Computed values

formula; space group; case; functional; mean atomic volume [A^3/atom]; experiment
Ba2ScSbO6; Fm-3m; -; r2SCAN; 14; -
HfCl2; R3m; -; HSE06+D3; 20; -
Mn3Pd; P-4m2; -; r2SCAN; 15; -
Ge3 O8 Sr2; No. 12; -; r2SCAN+rVV10; 13; -
lithium orthozirconate (Li4ZrO4); No. 63; -; r2SCAN; 11; -
molybdenum monophosphide (MoP); No. 187; -; r2SCAN; 14; volume = 14.35 Å³/atom (diffraction)
O4 Rb2 Zn3; No. 15; -; r2SCAN; 15; -
Al1 N1 Ti2; No. 63; no spin; r2SCAN; 13; -